We ran PBEsol on Mo2Co in Fm-3m, no. 225 (at 2.5 GPa) (remark: not the ground state; doubtful) and found that its total magnetic moment per atom is 0.00 μ_B/atom.

When unstrained CdCr2Se4 (Fd-3m) is measured, the saturation moment per atom is 0.8543 μB (magnetometry). When cadmium chromium selenide (CdCr2Se4) in Fd-3m, no. 227 (on the lattice of ZnCr2Se4) is calculated with PBE, the total magnetic moment per atom is 0.86 μ_B/atom.

We ran vdW-DF-cx on FePdNiPt in P4/mmm, no. 123 (+2.4% biaxial strain in the (001) plane) and found that its total magnetic moment per atom is 1.12 μ_B/atom.

We ran SCAN on TiHf2TaO8 in P2, no. 3 and found that its total magnetic moment per atom is 0.08 μ_B/atom.

We ran PBE+U on InSbNi2O6 in R3, no. 146 (-3% biaxial strain in the (0001) plane, other dimensions held) and found that its total magnetic moment per atom is 0.00 μ_B/atom.

Experiment gives LuFe2O4 (charge-ordered layered rhombohedral-derived, R-3m) a saturation moment per atom of 0.4143 μB (magnetisation). When LuFe2O4 in R-3m, no. 166 (spins ferromagnetic) is calculated with optB88-vdW, the total magnetic moment per atom is 1.29 μ_B/atom.

We ran PBE on KFe2As2 in I4/mmm, no. 139 and found that its total magnetic moment per atom is 0.34 μ_B/atom.

When SrPbRu2O6 in Pmma, no. 51 (Pmma order with 33% unlike pairs) is calculated with PBE, the total magnetic moment per atom is 0.37 μ_B/atom.

We ran HSE06 on Cs2NaFeF6 in Fm-3m, no. 225 and found that its total magnetic moment per atom is 0.50 μ_B/atom.

When Fe2OS in P-6m2, no. 187 (at 10 GPa) is calculated with r²SCAN, the total magnetic moment per atom is 1.26 μ_B/atom.

When Ru3MnO8 in C2/m, no. 12 is calculated with PBEsol, the total magnetic moment per atom is 0.15 μ_B/atom.

When PtReS3Se in P3m1, no. 156 is calculated with r2SCAN+rVV10, the total magnetic moment per atom is 0.15 μ_B/atom.